First-principles data

At the DFT-HSE06 level, Ca<sub>2</sub>TaCo<sub>4</sub>Si<sub>3</sub> [No. 115] (in the Ca<sub>2</sub>TaIr<sub>4</sub>Si<sub>3</sub> lattice) shows an average DOS within approximately ±0.2 eV of the Fermi level of 0.410 states/eV per atom.
According to DFT-HSE06, Pd<sub>4</sub>Ag<sub>2</sub>ZnCd [No. 123] has a heat of formation of -0.41 eV per atom.
At the DFT (LDA) level, Li<sub>2</sub>MnCl<sub>4</sub> [No. 121] shows a net magnetization of 0.71 Bohr magnetons per atom.
At the GFN1-xTB (tight binding) level, TiNb<sub>3</sub>S<sub>8</sub> [No. 164] (under biaxial strain of -3% in the (0001) plane) (remark: doubtful: it relaxed to a cell whose proportions differ from the given one's by over 8%) shows a volume per atom of 14.8 Å³/atom.
At the AM05 level, LiLaPt2Al2 [P-3m1] (remark: doubtful: it includes the strain energy of another functional's geometry) shows a heat of formation of -0.88 eV per atom.
At the HSE06+D3 level, CH<sub>7</sub>N<sub>7</sub>O<sub>4</sub> [No. 7] (at 3 GPa) shows a d<sub>max</sub> from N to its first coordination shell of 1.360 Å and a (V − V<sub>0</sub>)/V<sub>0</sub> of -11.39 %.
According to DFT-r2SCAN, Hg<sub>6</sub>SSe<sub>2</sub>Te<sub>3</sub> [No. 25] has a heat of formation of -0.20 eV per atom.
At the DFT-HSE06 level, magnesium orthosilicate (Mg<sub>2</sub>SiO<sub>4</sub>) [No. 164] shows a conduction-band effective mass of 0.41 mₑ.
According to DFT-PBEsol, SrCaFeN<sub>2</sub> [No. 12] (uniaxial [100] strain of -1.5%) has a net magnetization of 0.00 Bohr magnetons per atom.
According to DFT-r2SCAN, Cd<sub>3</sub>SiO [No. 74] has a ρ of 6.715 g/cm3, a mean nearest-neighbour distance of 2.432 Å, a length of lattice vector a of 6.161 Å, a lattice parameter b of 9.198 Å, a unit-cell edge length c of 6.656 Å and a mean distance d<sub>avg</sub> of the 2 nearest atoms from the Cd site of 2.397 Å.
According to PET-MAD-S 1.6 (machine-learned potential), CaLi<sub>4</sub>P<sub>2</sub> [No. 166] has a G<sub>VRH</sub> of 40.46 GPa, an E<sub>VRH</sub> of 93.42 GPa, a second-order elastic constant C<sub>11</sub> of 116.0 GPa, a second-order elastic constant C<sub>12</sub> of 21.53 GPa, a second-order elastic constant C<sub>13</sub> of 8.91 GPa and a second-order elastic constant C<sub>33</sub> of 98.03 GPa.
According to DFT-PBEsol, Bi<sub>2</sub>SeO<sub>6</sub> [No. 64] (in the Bi<sub>2</sub>TeO<sub>6</sub> lattice) has a strong-absorption edge at α = 10 × 10⁴ cm⁻¹ of 1.441 eV, a reflectance at 589 nm of 24.12 %, a refractive index at 589 nm of 2.627, an optical constant k at λ = 589 nm of 0.833, a refractive index at 193 nm of 2.763 and an optical constant k at λ = 193 nm of 1.771.
According to r2SCAN+rVV10, Ba<sub>4</sub>Pt<sub>2</sub>AuZn [No. 187] has a calculated bandgap of 0.00 eV.
According to DFT-HSE06, a nanosheet of chromium(III) oxychloride (CrOCl) (uniaxially strained in-plane by +1%, normal to a shortest lattice vector) has a maximum local spin moment of 2.913 Bohr magnetons.
At the r2SCAN+D3(BJ) level, γ-selenium dioxide (under biaxial strain of -1% in the (001) plane) shows a d<sub>max</sub> from O to its first coordination shell of 1.808 Å and a lattice strain Δd/d<sub>0</sub> of the (001) planes of 1.245 %.
At the HSE12s level, Ni<sub>3</sub>Fe<sub>3</sub>Cu<sub>2</sub> [No. 65] (remark: doubtful: the cell isn't fully relaxed) shows a calculated bandgap of 0.00 eV.
At the DFT-PBEsol level, Ru2NiCu2Al5 [Cm] shows a volume per atom of 14.0 Å³/atom.
At the DFT-r2SCAN level, HfTaNbWC4 [Cm] shows a minimum first-shell distance around Ta of 2.215 Å and a d<sub>max</sub> from Ta to its first coordination shell of 2.250 Å.
According to DFT-PBEsol, GeSi7C2 [Imm2] has a volume per atom of 15.6 Å³/atom.
According to DFT-HSE06, ZrSnSi6C4Ge4 [Amm2] (remark: doubtful: it includes the strain energy of another functional's geometry) has a heat of formation of 0.26 eV per atom.
At the DFT-HSE06 level, HfMoWN<sub>3</sub> [No. 44] (at 7.5 GPa) shows a calculated bandgap of 0.00 eV.
At the DFT-PBEsol level, Ni<sub>7</sub>Ag [No. 225] shows an average DOS within approximately ±0.2 eV of the Fermi level of 1.518 states/eV per atom, a DOS spin polarization near E<sub>F</sub> of -77.20 %, a G<sub>VRH</sub> of 88.71 GPa, an E<sub>VRH</sub> of 233.1 GPa, a second-order elastic constant C<sub>11</sub> of 275.6 GPa and a second-order elastic constant C<sub>12</sub> of 174.8 GPa.
According to DFT-r2SCAN, In<sub>6</sub>GaAlN<sub>8</sub> [No. 156] has an orientationally averaged effective hole mass (harmonic average) of 0.254 mₑ.
According to DFT-r2SCAN, Dy2SbO2 [I4/mmm] has a net magnetization of 1.97 Bohr magnetons per atom.
According to DFT-r2SCAN, indium monoselenide (InSe) [No. 139] (under biaxial strain of +1% in the (001) plane) has a length of lattice vector a of 4.215 Å, a unit-cell edge length c of 11.45 Å, a ρ of 6.325 g/cm3, a mean nearest-neighbour distance of 2.636 Å, a minimum first-shell distance around Se of 2.636 Å and a d<sub>max</sub> from Se to its first coordination shell of 3.355 Å. In the lab, unstrained InSe (rhombohedral, R3m) shows a density of 5.59 g/cm³.
According to PET-OMat-S (machine-learned potential), Sr2LuBiO6 [C2/m] (+0.8% biaxial strain in the (010) plane) has a volume per atom of 15.1 Å³/atom.
At the DFT-PBEsol level, Ta<sub>2</sub>CoIrGe<sub>2</sub> [No. 26] (under biaxial strain of +2.4% in the (100) plane) (remark: doubtful: the average over energy may be far from the value at the Fermi level itself, and can even change the other way) shows an average DOS within approximately ±0.4 eV of the Fermi level of 0.442 states/eV per atom.
According to DFT-PBEsol, Y<sub>4</sub>SeTe<sub>2</sub> [No. 166] has an average DOS within approximately ±0.2 eV of the Fermi level of 0.896 states/eV per atom, a G<sub>VRH</sub> of 31.20 GPa, an E<sub>VRH</sub> of 80.31 GPa, a second-order elastic constant C<sub>11</sub> of 103.0 GPa, a second-order elastic constant C<sub>12</sub> of 28.54 GPa and a second-order elastic constant C<sub>13</sub> of 50.74 GPa.
At the rVV10 level, C<sub>4</sub>H<sub>6</sub>Se<sub>4</sub> [No. 14] shows an average DOS within approximately ±0.4 eV of the Fermi level of 0.180 states/eV per atom.
According to GLLB-SC, chalcopyrite copper aluminum disulfide (under biaxial strain of +1% in the (001) plane) has a calculated lowest direct band-gap energy E<sub>dir</sub> of 3.784 eV. Experimentally, unstrained CuAlS2 (I-42d) has a band gap of 3.5 eV (optical absorption and thermoreflectance).
At the DFT-PBEsol level, CsNa<sub>2</sub>BiSe<sub>4</sub> [No. 121] shows a ρ of 4.341 g/cm3, a mean nearest-neighbour distance of 2.801 Å, a length of lattice vector a of 7.724 Å, a unit-cell edge length c of 9.025 Å and a mean distance d<sub>avg</sub> of the 4 nearest atoms from the Bi site of 2.594 Å.
According to DFT-PBEsol, NbRuCoAl [No. 216] has an elastic-constant Debye temperature T<sub>D</sub> of 439.1 K.